Computed values

HSE06+D3 predicts that Cs₂KTlW₂S₈ (#26) has a volume per atom of 29.1 Å³/atom.

r2SCAN gives MgAlBO₄ (#1) a volume per atom of 8.6 Å³/atom. Experimentally, MgAlBO4 (Pnma) has a volume of 8.66 Å³/atom (diffraction).